Q: What does RPBE give for CoPd in R-3m, No. 166?
A: The density of states within about 0.2 eV of the Fermi level is 1.085 states/eV per atom, the mean Fermi velocity is 3.562 10⁵ m/s, the spin polarisation near the Fermi level is -74.75 % and the largest spin moment on one atom is 1.905 μB.
In experiments on CoPd (phase not stated), the ordered moment is 2 μB (for Co, neutron diffraction).

Task: estimate the PBE0 result for ordered HgS0.5Se0.5 in P3m1, No. 156 (uniaxial [0001] strain of +1%).
Answer: calculated smallest direct gap 0.517 eV

Q: What does PBE give for TiTaNbC3 in P3m1, No. 156?
A: The volume is 11.0 Å³ per atom.

Task: estimate the PBEsol result for ordered SnZnS1.5Se0.5 in P3m1, No. 156.
Answer: density 4.357 g/cm³, mean distance to the nearest neighbour 2.454 Å, lattice constant a 3.814 Å, lattice constant c 16.44 Å and mean distance from the Sn site to its 4 nearest neighbours 2.899 Å

Task: estimate the LDA result for CoCu3 in Fm-3m, No. 225 (remark: doubtful).
Answer: volume 10.7 Å³ per atom

Task: estimate the LDA result for ordered PbTe0.75Se0.25 in P-43m, No. 215.
Answer: calculated smallest direct gap 0.532 eV

Task: estimate the HSE06@PBE result for Pb2ZrSnO6 in R3m, No. 160 (uniaxial [0001] strain of -2.25%).
Answer: calculated band gap 4.42 eV

Q: What does rVV10 give for β-PdZn in P4/mmm, No. 123 (uniaxial [001] strain of -1.6%)?
A: The volume is 14.7 Å³ per atom.
In the lab, unstrained PdZn (P4/mmm) shows a volume of 14.06 Å³/atom (diffraction).

Task: estimate the PBEsol result for a 2D sheet of SnP5.
Answer: mean distance to the nearest neighbour 2.326 Å, height between the outermost atoms 9.525 Å, lattice constant a 3.132 Å, lattice constant b 9.261 Å and mean distance from the P site to its first shell of neighbours 2.537 Å

Task: estimate the SevenNet-0 (machine-learned potential) result for Ti4CrN5 in Immm, No. 71 (remark: without LO-TO splitting).
Answer: top optical phonon 513 cm⁻¹

Q: What does SevenNet-0 (machine-learned potential) give for Sc5BN6 in P3m1, No. 156 (remark: without LO-TO splitting)?
A: The top optical phonon is 1198 cm⁻¹.

Q: What does PBEsol give for Be12Cr in I4/mmm?
A: The net moment is 0.10 μB per atom.
In experiments on Be12Cr (I4/mmm), the saturation moment per atom is 0.023 μB (Mn12Th type).

Task: estimate the PBE+D3 result for BaSnO2S in P4/mmm, No. 123.
Answer: energy of formation -1.59 eV per atom

Q: What does PBEsol give for Ta3CN2 in Amm2 (+2.25% uniaxial strain along [010], other dimensions held)?
A: The density of states within about 0.4 eV of the Fermi level is 0.233 states/eV per atom, the energy relative to the unstrained cell is 8.543 meV/atom and the uniaxial stress, positive in tension is 11.11 GPa.

Q: What does RPBE give for CrTaNbC3 in Amm2, No. 38 (ferromagnetic)?
A: The net moment is 0.36 μB per atom.

Q: What does GFN1-xTB (tight binding) give for SiGe9 in Imm2?
A: The elastic Debye temperature is 312.6 K.